crystal  symmetry  method  remark  formation energy from the elements [eV atom⁻¹]  experimental value
TiTa  R-3m, #166  rev-vdW-DF2  -  0.2  -
Ti$_2$PdCu  Pmm2, #25  DFT-LDA  doubtful: it includes the strain energy of another functional's geometry  -0.3  -
Re$_2$WMoTe$_8$  Pm, #6  PBE+D3(BJ)  -  -0.1  -
LiTaO3  P4/mbm  SCAN  doubtful: it includes the strain energy of another functional's geometry  -2.9  LiTaO3 (rhombohedral, R3c): formation enthalpy -1416 kJ/mol, or -2.935 eV/atom (powder, 298 K, oxide melt solution calorimetry with thermochemical cycle)
Co$_{12}$ZnAl$_3$  P4/mmm, #123  PET-OMat-S (machine-learned potential)  -  -0.1  -
WGeSi  Fdd2, #43  MACE-MPA-0 (machine-learned potential)  -  -0.1  -
Sc3YAlN5  R3m  MACE-MPA-0 (machine-learned potential)  -  -1.7  -
WMoN3F3  Cm  MS2  doubtful: it includes the strain energy of another functional's geometry  -0.9  -
BePbCTe  I2$_1$2$_1$2$_1$, #24  r²SCAN+D3(BJ)  doubtful: it includes the strain energy of another functional's geometry  0.6  -
NbPt$_3$SSe$_7$  Pm, #6  PBE+D3(BJ)  -  -0.4  -
CdSnO2  P4mm  vdW-DF-cx  doubtful: it includes the strain energy of another functional's geometry  -1.1  -
NiRu$_2$Co  P-6m2, #187  DFT-LDA  doubtful: it includes the strain energy of another functional's geometry  0.1  -